First-principles data

[DFT-LDA] AlIr (space group R-3m, no. 166), in the AlCu lattice: density of states within about 0.2 eV of the Fermi level = 0.453 states/eV per atom, mean Fermi velocity = 7.691 10⁵ m/s
[AM05] SnBi2S2Te2 (space group I-4m2, no. 119): calculated band gap = 0.00 eV
[PBE+D3] PbGeCS (space group P3m1, no. 156), biaxially strained by -1% in the (0001) plane: energy relative to the unstrained cell = 3.039 meV/atom, mean in-plane stress, positive in tension = -2.388 GPa
[DFT (PBE)] Ruddlesden-Popper Ba2PbO4 (space group I4/mmm, no. 139), at 10 gigapascals: calculated band gap = 1.52 eV [measured: Ba2PbO4 (tetragonal, I4/mmm) at ambient pressure: band gap = 1.7 eV (powder)]
[PBE+D3(BJ)] WZ GaAs: volume = 23.1 Å³ per atom [measured: GaAs (F-43m): volume = 22.59 Å³/atom (diffraction)]
[HSE06@PBE] HfO2 (space group P4_2/nmc, no. 137): calculated smallest direct gap = 6.562 eV [measured: HfO2 (monoclinic, P21/c): smallest direct gap = 5.61 eV (powder, 300 K, diffuse reflectance)]
[DFT-LDA] WAs (space group I41md): density of states within about 0.2 eV of the Fermi level = 0.618 states/eV per atom, mean Fermi velocity = 4.161 10⁵ m/s
[DFT (PBE)] MgCu2PbTe4 (space group I-4, no. 82): volume = 31.7 Å³ per atom
[DFT (PBE)] BiGeSbTe4 (space group I-4m2, no. 119) (remark: doubtful: it includes the strain energy of another functional's geometry): formation energy = -0.01 eV per atom
[PW91] ordered Sn0.5Ge0.5O2 (space group Cmmm, no. 65), +3% uniaxial deformation along [100]: calculated band gap = 0.81 eV
[TPSS] Hf3SiNb2N6 (space group P-3m1, no. 164): density of states within about 0.4 eV of the Fermi level = 0.351 states/eV per atom
[CHGNet 0.3.0 (machine-learned potential)] CuAu-type LiBi: lowest optical phonon at the zone centre (negative if imaginary) = 89.50 cm⁻¹
[PBE0] HfSn3Se8 (space group P-3m1, no. 164): calculated smallest direct gap = 1.473 eV
[TPSS] InGaO3 (space group R32), -1.5% biaxial strain in the (11-20) plane: calculated smallest direct gap = 1.723 eV [measured: unstrained InGaO3 (β-Ga2O3 type, C2/m): band gap = 3.3 eV (approximate)]
[PET-MAD-S 1.6 (machine-learned potential)] Hg6STe5 (space group P-4m2, no. 115): formation energy = -0.20 eV per atom
[DFT (PBEsol)] TiWNi3Al3 (space group R3m, no. 160), +1.2% shear deformation between [11-20] and [0001]: density of states within about 0.2 eV of the Fermi level = 0.469 states/eV per atom, energy relative to the unstrained cell = 0.294 meV/atom, shear stress = 0.601 GPa
[DFT (PBE)] Pd2HgAg (space group C2/m, no. 12): volume = 17.3 Å³ per atom
[DFT (PBE)] PbZnSeTe (space group R3m) (remark: doubtful: the cell is unstable against strain in DFT): elastic constant C11 = 43.81 GPa, elastic constant C12 = 25.31 GPa, elastic constant C13 = 24.42 GPa, elastic constant C33 = 46.89 GPa, elastic constant C44 = -8.11 GPa
[GLLB-SC] Sc2Ge2Te5 (space group P-3m1, no. 164): calculated smallest direct gap = 1.202 eV
[DFT (PBE)] CdZn5S6 (space group P3m1, no. 156): volume = 21.1 Å³ per atom
[WC] LaZn2SnAs (space group P4/nmm, no. 129): volume = 21.7 Å³ per atom
[DFT (PBEsol)] BiScO3 (space group Pnma, no. 62), +3% uniaxial deformation along [100]: volume = 13.1 Å³ per atom [measured: unstrained BiScO3 (C2): volume = 13.73 Å³/atom (diffraction)]
[optB88-vdW] rocksalt GeS (space group Fm-3m, no. 225): shear modulus (Hill average) = 47.09 GPa, Young's modulus (Hill average) = 112.7 GPa, energy relative to the Pnma structure = 55.86 meV/atom, Poisson's ratio (Hill average) = 0.197, longitudinal speed of sound in a polycrystal = 5.460 km/s, transverse speed of sound in a polycrystal = 3.355 km/s
[SevenNet-l3i5 (machine-learned potential)] SrPbTi2O6 (space group Pmm2), +2.4% uniaxial strain along [010]: volume = 13.9 Å³ per atom